* SnSiC2 in #156, neutral vacancy on the C sublattice (next to 3 Si and 1 Sn), 36-site supercell: DFT (PBEsol) calculated widest DOS gap near the Fermi level E_F 0.529 eV, calculated HOMO-LUMO energy gap ΔE_HL 0.000 eV
* GaIn3P4 in #215: HSE06@PBE calculated widest DOS gap near the Fermi level E_F 1.284 eV, calculated HOMO-LUMO energy gap ΔE_HL 1.284 eV; vs lab value: In0.75Ga0.25P (P63mc): band gap = 1.6 eV (nanostructure, 10 K, photoluminescence assigned to band-to-band emission)